Calculated properties

PbRu₃O₈ (Immm, orthorhombic) by DFT-r2SCAN → calculated min. direct gap 0.35 eV, calculated energy gap including spin-orbit interaction 0.12 eV
MnGa₄ (Im-3m, cubic) by r2SCAN+rVV10 → net spin moment 0.00 Bohr magnetons per atom
AgAl₅O₈(100) surface (F-43m, cubic) by r2SCAN+rVV10 → surface energy σ 0.98 J/m²
Zr₈C₄N₃(001) surface (C2/m, monoclinic) by DFT-r2SCAN → surface energy σ 1.72 J/m²
KCuTe (P6₃/mmc, hexagonal) by DD-r2SCANH with spin-orbit coupling → offset of the lowest direct gap above the band gap computed with DD-r²SCANH 0.00 eV
ScBe₅(11-21) surface (P6/mmm, hexagonal) by DFT-r2SCAN → surface energy σ 2.37 J/m²
Sc₃Ni₆Ge₂ (Im-3m, cubic) by DFT-r2SCAN → net spin moment 0.00 Bohr magnetons per atom
Ni₂GaO₄ (Fd-3m, cubic) by DFT-r2SCAN → shear modulus 53 GPa, Young's modulus 146 GPa
Cs2MgBr4 (Pnma) by r2SCAN+rVV10 → calculated bandgap 4.89 eV
YAgBi2 (P4/nmm) by DFT-r2SCAN → atomic volume 26.5 Å3/atom
YSb₃Te₆ (R3m, rhombohedral), neutral vacancy on the antimony sublattice (VSb), Sb-rich by r2SCAN+rVV10 → formation enthalpy 1.00 eV
Tl₂Ag₂GeTe₄ (Fmm2, orthorhombic) by r2SCAN+rVV10 → enthalpy of formation -0.20 eV/atom
Li₁₂Ag₆In(0001) surface (R-3, rhombohedral) by RPBE → ΔE_ads of undissociated H₂O at the RPBE level -0.53 eV
Ba₁₁Bi₉O₃₀ (P-1, triclinic) by DFT-r2SCAN → net spin moment 0.00 Bohr magnetons per atom
La₃Pt₈Au (R3m, rhombohedral) by DFT-r2SCAN → bulk modulus B0 153 GPa
Li₂PdSb(331) surface (Fm-3m, cubic) by r2SCAN+rVV10 → surface energy σ 0.72 J/m²
kesterite AZTS(123) surface by r2SCAN+rVV10 (remark: may be polar) → surface energy σ 0.67 J/m²
LiCaBi (Pnma, orthorhombic) by QSGW with the vertex → fundamental gap from vertex-corrected quasiparticle self-consistent GW 1.42 eV, smallest direct gap in vertex-corrected quasiparticle self-consistent GW 1.42 eV
NbVO5 (Pnma), (100) surface by DFT-r2SCAN → VBM depth below vacuum 8.55 eV
ZrCu₂Si₂ (I4/mmm, tetragonal) by DFT-r2SCAN → net spin moment 0.00 Bohr magnetons per atom
Pd₇Au₄Cd(001) surface (P-1, triclinic) by RPBE → E_ads(H) from RPBE -0.23 eV
SrSn₃Se₄(01-18) surface (R-3m, rhombohedral) by r2SCAN+rVV10 → surface energy σ 0.24 J/m²
wurtzite zinc(II) oxide, hydrogen interstitial defect (Hᵢ) by a hydrogen-like model (on r2SCAN's band mass) (remark: a hydrogen-like estimate) → position of the defect's donor level below E_CBM 0.03 eV, depth of the defect's deepest level from the nearer band edge 0.03 eV
Ba₃Al₃N₅ (P-1, triclinic) by a fit to the RPA's screening (on r2SCAN's bands) → reciprocal screening length 1.32 Å⁻¹
forsterite (dimagnesium silicate), thallium substitutional on silicon (TlSi) by the study of a defect (r2SCAN, against HSE06's band edges) → ΔEf of the defect at midgap under optimal growth conditions for its formation 2.20 eV
NiGaCrO₄ (P4₁22, tetragonal) by DFT-r2SCAN → ρ 5.77 g/cm^3, signed distance to the hull of all other phases (positive above) -26 meV/atom, atomization energy per atom 5.19 eV/atom
YCuW₂O₈ (P2/c, monoclinic) by DFT-r2SCAN → atomic volume 12.2 Å3/atom; vs measured: volume 12.21 Å³/atom (diffraction)
Hf₂Ni₃Si (R-3m, rhombohedral) by DFT-r2SCAN → atomic volume 13.6 Å3/atom
K2Ca4USi4O16 (P-1) by DFT-r2SCAN → shear modulus 39 GPa, Young's modulus 99 GPa
BaSnS3 (Pnma) by r2SCAN+rVV10 → shear modulus 30 GPa, Young's modulus 76 GPa
Cd₁₆Be₇MoO₂₄(10-1) surface (Pm, monoclinic) by DFT-r2SCAN → surface energy σ 0.73 J/m²
BaCaO2 (Pnma) by DFT-r2SCAN → ρ 4.94 g/cm^3, signed distance to the hull of all other phases (positive above) 59 meV/atom, atomization energy per atom 5.38 eV/atom